Computed values

dhcp Co (P63/mmc), (0001) surface, 6.0 Å film / PBEsol / total magnetic moment per atom: 1.62 μB per atom
rocksalt TiN, substitutional phosphorus impurity at the nitrogen site, 1 out of 16 / LDA / density of states within about 0.4 eV of the Fermi energy: 0.418 states/eV per atom
cubic Ga₄As₃P (No. 215) / PET-OMAD-S (machine-learned potential) / V/N: 22.0 Å³ per atom
orthorhombic Al₂GaN₃ (No. 44), (010)-oriented surface, film thickness 4.7 Å / PBE+D3(BJ) / calculated bandgap energy: 1.56 eV; vs observed: Al2GaN3 (alloy, P63mc): band gap 4.87 eV (film, optical transmittance and reflectance)
rhombohedral Al₃Ga₄PAs₆ (No. 160) / PET-OMat-S+D3(BJ) (machine-learned potential) / C44: 35.46 GPa / ν_VRH: 0.260 / theoretical Vickers hardness (H_v, empirical model): 6.120 GPa
trigonal Te (No. 152) / HSEsol / calculated minimum vertical band gap: 0.746 eV; vs observed: band gap 0.33 eV (bulk)
hexagonal MoP / PBE / formation energy: -0.68 eV per atom
monoclinic SnGeSb₄Te₈ (No. 12) / rev-vdW-DF2 / formation energy: -0.15 eV per atom
rhombohedral GaInSc₂O₆ (No. 146) / PBEsol / calculated bandgap energy: 3.06 eV
orthorhombic SiO₂ (No. 20) / r2SCAN / V/N: 14.9 Å³ per atom; vs observed: volume 15.08 Å³/atom (diffraction)
orthorhombic Cd₂Y₂RbCsN₄ (No. 16) / PBEsol / V/N: 24.6 Å³ per atom
cubic Ga₃InSb₄ (No. 215) / SevenNet-l3i5 (machine-learned potential) / formation energy: -0.13 eV per atom
hexagonal MoWSe₂Te₂ (No. 187), substitutional chlorine impurity at the selenium site, 1 out of 8 / LAK (remark: doubtful: it includes the strain energy of another functional's geometry) / energy of substitution: 0.39 eV
tetragonal SnGe₂N₄ (No. 122) / PBE (remark: doubtful) / harmonic average of the effective mass of holes over crystal directions: 2.100 mₑ
orthorhombic GaLi₂ (No. 63), (010)-oriented surface, film thickness 14.0 Å / PBEsol / E_vac − E_F: 3.66 eV
1T-SnSSe, two-dimensional (2D) nanosheet, 4 layers thick / HSE06@PBE (remark: doubtful) / valence band maximum below the vacuum level: 5.91 eV
cubic AlRu₂Mo (No. 225), (110)-oriented surface, film thickness 8.6 Å / PBE / density of states within about 0.2 eV of the Fermi energy: 0.674 states/eV per atom
rhombohedral Al₃InO₆ (No. 146), neutral oxygen vacancy (4-fold site), supercell of 40 atoms / HSEsol / calculated maximum gap around the Fermi energy: 3.582 eV / calculated HOMO-LUMO gap: 3.582 eV
thortveitite-type In₂Si₂O₇, (110)-oriented surface, film thickness 15.6 Å / rVV10 / valence band maximum below the vacuum level: 7.41 eV
rhombohedral CuTa (No. 166), (112̄0)-oriented surface, film thickness 8.4 Å / MACE-MPA-0 (machine-learned potential) / specific surface energy: 1.83 J m-2
In3P2As (P-3m1) / LAK (remark: doubtful) / density of states within about 0.4 eV of the Fermi energy: 0.405 states/eV per atom
orthorhombic PtSi (Pnma), (010) surface, 7.3 Å film / PBE / E_vac − E_F: 4.87 eV; vs observed: PtSi (Pnma): work function 5.4 eV (300 K)
rhombohedral GeBiTe₂ (No. 166), (112̄0)-oriented surface, film thickness 8.3 Å / vdW-DF-cx / calculated bandgap energy: 0.00 eV
monoclinic Al₄Cd₂Se₅S₃ (No. 8) / PBE+D3(BJ) / electron effective mass m*: 0.19 mₑ